Computed values

Task: estimate the MACE-MPA-0 (machine-learned potential) result for Zr2NbSiC4 (space group P3m1).
Answer: modulus of rigidity (Hill average) 33.32 GPa, VRH Young's modulus 93.19 GPa, single-crystal elastic constant C11 202.8 GPa, single-crystal elastic constant C12 131.4 GPa, single-crystal elastic constant C13 122.4 GPa and single-crystal elastic constant C33 219.0 GPa

Q: What does OFR2 give for Nb6PtGa (space group Pm-3)?
A: The volume per atom is 17 Å³/atom.

Task: estimate the LDA result for TaVS5 (tantalum vanadium sulfide) (space group P-1) (remark: doubtful: it includes the strain energy of another functional's geometry).
Answer: E_form -0.9 eV/atom

Q: What does r²SCAN-L give for NiSn2 intermetallic (space group Fm-3m)?
A: The E_form is -0.1 eV/atom.

Task: estimate the HSE06 result for LaRhP (lanthanum rhodium phosphide) (space group I41md) (uniaxially strained by -2.4% along [110]).
Answer: volume per atom 20 Å³/atom

Task: estimate the SOGGA result for BaCaAg4S4 (space group C2/m).
Answer: harmonic average of the effective mass of holes over crystal directions 0.381 m_e

Task: estimate the GGA-PBEsol result for InB3Sb2As2 (space group Amm2).
Answer: E_form 0.4 eV/atom

Task: estimate the PET-OMAD-S (machine-learned potential) result for CdZn3Se4 (cadmium zinc selenide) (space group R3m) (remark: without LO-TO splitting).
Answer: maximum zone-center phonon frequency (no LO-TO splitting) 233 cm⁻¹

Q: What does r²SCAN+D3(BJ) give for Ba2SbAsO7 (space group Imma)?
A: The average electron effective mass is 0.34 m_e.

Q: What does GGA-PBEsol give for Zr3PbO8 (zirconium lead oxide) (space group C222)?
A: The volume per atom is 15 Å³/atom.

Q: What does GGA-PBEsol give for ZrRh2Cu (space group P4/mmm) (remark: without LO-TO splitting)?
A: The maximum zone-center phonon frequency (no LO-TO splitting) is 225 cm⁻¹.

Task: estimate the HSE06 result for CuPtNiAl3 intermetallic (space group P4mm) (remark: doubtful: it includes the strain energy of another functional's geometry).
Answer: E_form -0.7 eV/atom

Task: estimate the GGA-PBEsol result for FrNaTe (space group P4/nmm).
Answer: mean electronic dielectric constant ε∞ 4.793, directionally averaged long-wavelength refractive index 2.189 and optical anisotropy Δn (ne − no) -0.026

Task: estimate the GGA-PBEsol result for Nb5Hf (space group C2/m).
Answer: volume per atom 18 Å³/atom

Q: What does PET-OMat-S (machine-learned potential) give for AlB3Sb3As (space group Cm)?
A: The bulk modulus is 83 GPa.

Q: What does GGA-PBEsol give for MgRhAl intermetallic (space group P-62m)?
A: The softest optical mode frequency at q = 0 (negative if unstable) is 110.8 cm⁻¹.

Q: What does HSE06 give for AgCu2Al intermetallic (space group I4/mmm)?
A: The E_form is -0.1 eV/atom.

Q: What does HSE06 give for Cs2BaZn2Se4 (space group C2/m)?
A: The computed energy gap is 2.6 eV.

Q: What does r²SCAN give for Sr3Ba3P3ICl2 (space group Cm)?
A: The computed energy gap is 1.7 eV.

Task: estimate the BLYP result for Ba3GeO5 (space group P-43m).
Answer: average electron effective mass 0.42 m_e

Task: estimate the GGA-PBEsol result for Zn3Be2Se4Te (space group R3m) (-2% biaxial strain parallel to (11-20)) (remark: without LO-TO splitting).
Answer: maximum zone-center phonon frequency (no LO-TO splitting) 561 cm⁻¹

Task: estimate the r²SCAN result for InGa2AlSb4 (indium gallium aluminum antimonide) (space group I-42m).
Answer: computed energy gap 0.5 eV

Q: What does HSE06 give for LaAuGa2Al4 intermetallic (space group P4/mmm)?
A: The E_form is -0.5 eV/atom.

Task: estimate the GGA-PBEsol result for Pb3O4 (space group Pbam) (+4.5% uniaxial strain along [010], other dimensions held) (remark: without LO-TO splitting).
Answer: maximum zone-center phonon frequency (no LO-TO splitting) 478 cm⁻¹
In experiments on unstrained Pb3O4 (minium, P42/mbc), the highest zone-centre phonon is 548 cm⁻¹ (powder, 295 K, micro-Raman).

Q: What does r²SCAN give for Mg2SO (space group Cmmm) (+3.6% shear deformation between [010] and [100])?
A: The static dielectric constant is 6.

Task: estimate the r²SCAN result for Ag2HgGaF6 (space group C2/m).
Answer: mean density of states in a window of roughly ±0.2 eV centred on EF 0.237 states/eV per atom

Task: estimate the PET-OMAD-S (machine-learned potential) result for Ga2AlBAs4 (space group I-42m).
Answer: single-crystal elastic constant C44 57.88 GPa, polycrystalline Poisson's ratio ν (Hill average) 0.246, calculated Vickers hardness (empirical relation) 7.118 GPa, longitudinal wave speed cL in a polycrystal 5.333 km/s, transverse sound velocity vt of the polycrystalline aggregate 3.095 km/s and ΘD (elastic) 376.0 K

Q: What does HSE06 give for HfZr2Al intermetallic (space group P4/mmm)?
A: The single-crystal elastic constant C33 is 163.9 GPa, the single-crystal elastic constant C44 is 87.05 GPa, the polycrystalline Poisson's ratio ν (Hill average) is 0.244, the longitudinal wave speed cL in a polycrystal is 4.964 km/s, the transverse sound velocity vt of the polycrystalline aggregate is 2.888 km/s and the ΘD (elastic) is 347.2 K.

Q: What does r²SCAN give for KCuTe (space group Cmcm)?
A: The volume per atom is 42 Å³/atom.
In experiments on KCuTe (P63/mmc), the volume is 28.57 Å³/atom (diffraction).

Task: estimate the GGA-PBEsol result for TaMoCo2 intermetallic (space group Cmmm) (remark: without LO-TO splitting).
Answer: maximum zone-center phonon frequency (no LO-TO splitting) 265 cm⁻¹

Task: estimate the HSE06+BSE result for AlB2N3 (space group P3m1) (at 1.5 GPa).
Answer: real part of the complex refractive index at 589 nm with excitonic effects 2.204

Task: estimate the TPSS result for ZrVNb2N4 (zirconium vanadium niobium nitride) (space group P3m1).
Answer: volume per atom 11 Å³/atom